DFT results

compound, space group, system, method, remark, highest-frequency Γ mode without LO–TO splitting [cm⁻¹], experiment
GaV3O8, Cm, "uniaxial ε_[010] = -3.6%, ε⊥ = 0", DFT-r2SCAN, without LO-TO splitting, 965, -
beta-As2Te3, R-3m, +1.6% biaxial strain in the (0001) plane, r2SCAN+D3(BJ), without LO-TO splitting, 199, "unstrained As2Te3 (R-3m): highest zone-centre phonon 198.3 cm⁻¹ (powder, 295 K, Raman scattering)"
Ni2CoGe3, P4/mmm, -, PET-OMat-S (machine-learned potential), without LO-TO splitting, 193, -
ZnCuAuTi, F-43m, -, DFT-PBEsol, without LO-TO splitting, 224, -
Mg2RuSc2, I4/mmm, -, DFT-HSE06, without LO-TO splitting, 307, -
TiNa3KS4, P-43m, -, DFT-PBEsol, without LO-TO splitting, 419, -
GaCuNiLa, R3m, uniaxial [1-100] strain of +3%, DFT-r2SCAN, without LO-TO splitting, 229, -
Cd5SSe3Te, R3m, -, PET-OMAD-S (machine-learned potential), without LO-TO splitting, 275, -
LaFI2, P6_3/mmc, -, DFT (LDA), without LO-TO splitting, 289, -
GaAsSiSe, P3m1, -, SevenNet-l3i5+D3(BJ) (machine-learned potential), without LO-TO splitting, 381, -
Sn2MoHfS8, C2/m, "biaxially strained by +1.5% in the (010) plane, cell otherwise fixed", DFT-PBEsol, without LO-TO splitting, 334, -
ordered Sn0.125Ge0.25Si0.625, Pmm2, -2.4% (100) biaxial strain, GFN1-xTB (tight binding), without LO-TO splitting, 493, -
Hf3SSe4Te, P3m1, uniaxial [11-20] strain of -1%, rVV10, without LO-TO splitting, 284, -
Zn3Si, P6_3/mmc, -, HSE12s, without LO-TO splitting, 270, -
Ni2PdCo, R3m, +1.2% (0001) biaxial strain, DFT-PBEsol, without LO-TO splitting, 307, -
ordered Zn0.4Hg0.6Te, I-4m2, -, SevenNet-l3i5 (machine-learned potential), without LO-TO splitting, 165, -
NaAlSbH, P63mc, -, DFT-HSE06, without LO-TO splitting, 1674, -
HfTiSn2C4, P3m1, -3% biaxial strain in the (11-20) plane, DFT-r2SCAN, without LO-TO splitting, 769, -
H2InBr5, P1, -, r2SCAN+D3(BJ), without LO-TO splitting, 2385, -
NaClF6, R-3, -, DFT (LDA), doubtful: it relaxed to a cell whose proportions differ from the given one's by over 8%; without LO-TO splitting, 589, -
AgYS2, P2/m, -, DFT-PBEsol, without LO-TO splitting, 316, -
Ba4CaS5, I4/mmm, -, DFT-PBEsol, without LO-TO splitting, 289, -
TiGeO4, I-4m2, -3.6% (110) biaxial strain, SevenNet-l3i5 (machine-learned potential), without LO-TO splitting, 705, -
SrAl2SiSn, P3m1, -, DFT-HSE06, without LO-TO splitting, 330, -